First-principles data

Within DFT-HSE06, TiNiRu5 in P4/mmm is found to have a calculated energy gap of 0.00 eV.
Within DFT-HSE06, HfTi2Pt4Bi4 in I-42m is found to have a calculated energy gap of 0.78 eV.
FrRbAg2Te2 in P-3m1 (on the lattice of FrKAg2Te2) was studied in MVS, where its calculated energy gap equals 1.71 eV.
Experimentally, unstrained Si (Cmcm) has a band gap of 1.29 eV (powder, optical absorption edge). open-framework silicon (Si24) (uniaxially strained by -1.6% along [010]) was studied in DFT-HSE06, where its calculated energy gap equals 0.94 eV.